DFT results

| Compound | Space group | Case | Functional | Remark | Result | experimental value |
|---|---|---|---|---|---|---|
| Al2YBiO6 | Cm | - | MS1 | doubtful: it includes the strain energy of another functional's geometry | ΔEf -2.70 eV atom⁻¹ | - |
| MgCd6Se3Te4 | R3m | In_{Cd} (site 5 of 6), 1 of 18 replaced | DFT (r2SCAN) | doubtful: the moment doesn't fit the electron count, so bands are partly filled on this k-mesh | theoretical max. energy gap near EF 0.326 eV; theoretical ε(lowest unoccupied) − ε(highest occupied) 0.000 eV | - |
| Sc4AsSb3 | Cmmm | Sn_{Sb} (site 2 of 2), 1 of 12 replaced | DFT (r2SCAN) | - | substitutional energy 1.33 eV | - |
| MgIn2Se4 | I-42m | (101) surface, 5.2 Å film | DFT (r2SCAN) | - | ionization energy 6.53 eV | - |
| MgCdZn2Se4 | P3m1 | neutral Cd_{Mg}, 32-atom cell, chemical potentials of the pure elements | DFT (r2SCAN) | - | formation energy 1.45 eV | - |
| HfTi2SiO8 | P2 | neutral V_{O} (next to 1 Si and 2 Ti), 24 atoms per supercell | hybrid DFT (HSE06) | - | theoretical max. energy gap near EF 2.698 eV; theoretical ε(lowest unoccupied) − ε(highest occupied) 0.395 eV; total magnetic moment per cell 2 μ_B; largest atomic spin magnetic moment 1.012 μ_B | - |
| Cu2ICl | P-4m2 | - | DFT (LDA) | - | highest zone-center phonon frequency of the computed cell 238.8 cm^-1 | - |
| Co8Ga (001) surface | I4/mmm | 3.5 Å thick film | HISS | doubtful: the cells may be in different spin or electronic states, so their differences needn't come from the stated change | net magnetic moment μ 1.67 μB per atom | - |
| Ba3CaZn4Sn4 | C2/m | - | SevenNet-l3i5 (machine-learned potential) | - | volume 30.6 Å³/atom | - |
| La5IrGa2 | Pbam | - | r2SCAN+SOC | - | theoretical energy band gap 0.00 eV | - |
| kyanite (Al2SiO5) | P-1 | - | DFT (r2SCAN) | - | lattice parameter along the a axis 5.572 Å; b-axis lattice constant 7.126 Å; cell parameter along the c axis 7.851 Å | a = 7.126, b = 7.852, c = 5.572 Å (single crystal, single-crystal X-ray diffraction, on the paper's own axes) |
| Mn3Fe | - | (0001)-oriented film, thickness ≈ 12 Å, indexed as {0001} in the underlying hexagonal cell, Sn substituted for the outermost Fe | DFT (PBEsol) | - | average nearest-neighbor distance 2.368 Å; thickness excluding van der Waals radii 11.48 Å; dNN between a substituted site and the rest of the film 2.639 Å | - |
| Hf5IrGa2 | Fmmm | neutral V_{Hf} (4-fold site), 32-atom cell, chemical potentials of the pure elements | PET-OMat-S (machine-learned potential) | - | formation energy 1.91 eV | - |
| HfIrSn | F-43m | (110) surface, 11.1 Å film | optB88-vdW | doubtful: it includes the strain energy of another functional's geometry | specific surface energy 1.73 J/m2 | - |
| CdHg6SeTe6 | Imm2 | neutral Se-on-Hg antisite (site 3 of 3), 28-atom cell | r2SCAN+D4 | - | theoretical max. energy gap near EF 0.200 eV; theoretical ε(lowest unoccupied) − ε(highest occupied) 0.200 eV | - |
| PtTe | R-3m | Al_{Pt}, 1 of 14 replaced | HSE06+D3(BJ) | - | substitutional energy 0.45 eV | - |